Simulation summary

HfTiBN (R3m, rhombohedral), +0.5% (0001) biaxial strain / DFT-PBE / mean atomic volume: 11.8 A^3/atom
CoPtNi (Imm2), +0.75% uniaxial strain along [100] / EAM (force field) / mean atomic volume: 12.0 A^3/atom
wurtzite MgTe (P63mc, hexagonal), -2% (11-20) biaxial strain / DFT-PBEsol / mean atomic volume: 32.8 A^3/atom; vs measured: unstrained MgTe (P63mc): volume 32.42 Å³/atom (diffraction)
rock-salt InN (Fm-3m) / DFT-PBE / mean atomic volume: 13.0 A^3/atom; vs measured: InN (P63mc): volume 15.39 Å³/atom (diffraction)
ordered Ge0.5Si0.5O2 (Imm2, orthorhombic) / DFT-PBE / mean atomic volume: 19.1 A^3/atom
Rb2MoCl6 (Fm-3m, cubic) / DFT (r2SCAN) / mean atomic volume: 28.0 A^3/atom
ordered Ge0.5Sn2.5N4 (Pm, monoclinic) / PBE+D3(BJ) / mean atomic volume: 16.0 A^3/atom
ordered InP0.5Sb0.5 (P3m1, trigonal) / DFT-PBEsol / mean atomic volume: 29.8 A^3/atom
TiMoTe4 (P21/m, monoclinic), +1.5% (001) biaxial strain / PBE+D3(BJ) / mean atomic volume: 25.3 A^3/atom
ordered Si0.5Ge0.5 (Pmma, orthorhombic), +3.6% strain applied along the [001] axis / DFT-PBE / mean atomic volume: 22.3 A^3/atom
ordered Sn0.75Ge0.25O2 (Immm, orthorhombic), +0.5% (100) biaxial strain / rigid-ion Morse (force field) / mean atomic volume: 11.4 A^3/atom
Cd2PCl (R3m, rhombohedral), +0.8% (0001) biaxial strain / vdW-DF-cx / mean atomic volume: 28.0 A^3/atom